When hexagonal Sn3CuZr5 (P6_3/mcm, No. 193) (uniaxially strained by -1% along [11-20]) is calculated with DFT-PBEsol, the mean atomic volume is 20.3 A^3/atom.
Experiment gives VBO3 (R-3c) a volume of 8.64 Å³/atom (diffraction). We ran DFT-PBEsol on calcite-type vanadium(III) borate and found that its mean atomic volume is 8.8 A^3/atom.
As measured, MnPd2Sb (Fm-3m) has a volume of 16.48 Å³/atom (diffraction). We ran DFT-PBE on MnPd2Sb (P4/mmm) (P4/mmm order with 67% unlike pairs) and found that its mean atomic volume is 16.9 A^3/atom.
We ran PET-OMat-S (machine-learned potential) on monoclinic Pb6S5Se (C2/m, No. 12) (under biaxial strain of +1.5% in the (001) plane) and found that its mean atomic volume is 28.0 A^3/atom.